When glaserite-type K₁.₅Na₀.₅MoO₄ (P3̄m1) is calculated with MACE-MPA-0 (machine-learned potential), the volume is 18.5 Å³ per atom. In experiments on K1.5Na0.5MoO4 (C2/c), the volume is 17.14 Å³/atom (290 K, diffraction).
When HfZrCo4 (F-43m) is calculated with MACE-MPA-0 (machine-learned potential), the bulk modulus is 175 GPa.
When Pd8NiPt (Cmmm) is calculated with DFT-HSE06 (remark: doubtful), the energy of mixing from Pd4Ni and Pd4Pt in the I4/mmm structure is -33.24 meV/atom.
When monoclinic CuInS₃Sn (P2₁/m) is calculated with DFT-PBEsol, the transverse speed of sound in a polycrystal is 1.480 km/s and the elastic Debye temperature is 183.7 K.
We ran DFT-HSE06 on rhombohedral ordered Hg₀.₄Zn₀.₆S₀.₂Se₀.₈ (R3m) (cell parameters taken from Cd₂Zn₃SSe₄) and found that its computed band gap is 0.97 eV.
We ran DFT-PBEsol on monoclinic GaIn₂Na₃O₆ (C2/m) and found that its mean electron mass is 0.28 electron masses.
We ran MACE-MPA-0 (machine-learned potential) on trigonal Pb₃Si₂Sn₃ (P3m1) and found that its volume is 33.9 Å³ per atom.
We ran DFT-r2SCAN on LaNi2As2 (I4/mmm) (-1.5% biaxial strain in the (001) plane) and found that its computed band gap is 0.00 eV.
When β1-AlCu₃ (Fm3̄m) (ε_[001] = -1%, uniaxial) is calculated with DFT (LDA) (remark: doubtful: the k-mesh, or the interpolation on it, may be too coarse), the energy relative to the unstrained cell is 0.259 meV/atom and the uniaxial stress, positive in tension is -0.366 GPa.
When rhombohedral NiO₃Zr (R3̄) (+1.5% (101̄0) biaxial strain) is calculated with M06-SX, the largest spin moment on one atom is 1.771 μB.
When cubic GaHfLiPt (F4̄3m) is calculated with DFT-r2SCAN, the computed band gap is 1.60 eV.
When orthorhombic ordered In₀.₂Ga₀.₂Al₀.₆As (Imm2) is calculated with DFT-PBEsol, the lowest optical phonon at the zone centre (negative if imaginary) is 49.75 cm⁻¹.
When B19 PdTi (+2.4% biaxial (100) strain at constant perpendicular cell length) is calculated with HSE12, the lowest optical phonon at the zone centre (negative if imaginary) is 72.96 cm⁻¹.
When tetragonal NiRu₂Y₃ (P4/mmm) (-1% (110) biaxial strain) is calculated with DFT-PBEsol (remark: without LO-TO splitting), the top optical phonon is 229 cm⁻¹.
When tetragonal AlAuIn₄Te₈ (P4̄2m) is calculated with DFT-PBEsol (remark: doubtful), the lattice thermal conductivity along the c axis at 300 K is 0.662 W/(m K).
When trigonal LiTe₂Y (P3m1) is calculated with PET-OMat-S (machine-learned potential), the elastic constant C11 is 55.35 GPa, the elastic constant C12 is 17.27 GPa, the elastic constant C13 is 14.93 GPa, the elastic constant C33 is 34.31 GPa and the elastic constant C44 is -6.35 GPa.
We ran GAM on trigonal CTaZr (P31m) and found that its density of states within about 0.2 eV of the Fermi level is 0.683 states/eV per atom.
We ran PET-OMat-S (machine-learned potential) on MgY2N (P63/mmc) and found that its elastic constant C44 is 14.29 GPa and its Poisson's ratio (Hill average) is 0.285.
We ran DFT (LDA) on rhombohedral ordered Mg₀.₆Hg₀.₄Te (R3m) (under 2 GPa) and found that its computed smallest direct gap is 0.539 eV.
We ran r²SCAN-L on orthorhombic IrPTe (Pmn2₁) and found that its mean electron mass is 0.46 electron masses.
We ran rVV10 on monoclinic ordered ReS₁.₂₅Se₀.₇₅ (Cm) and found that its energy of formation is -0.32 eV per atom.
When rhombohedral BeS₃Te₂Zn₄ (R3m) (-2% (101̄0) biaxial strain) is calculated with DFT-HSE06, the computed smallest direct gap is 1.341 eV, the energy relative to the unstrained cell is 6.239 meV/atom and the mean in-plane stress, positive in tension is -2.208 GPa.
When hexagonal LiO (P63/mmc) (+0.8% biaxial strain in the (10-10) plane) is calculated with DFT-r2SCAN, the energy relative to the unstrained cell is 0.292 meV/atom and the mean in-plane stress, positive in tension is 1.494 GPa.
When orthorhombic C₂CuN₃ (Cmcm) (+2% (010) biaxial strain) is calculated with HSE06+D3, the longest distance from Cu to its first shell of neighbours is 1.811 Å and the strain normal to the (010) plane is -1.783 %.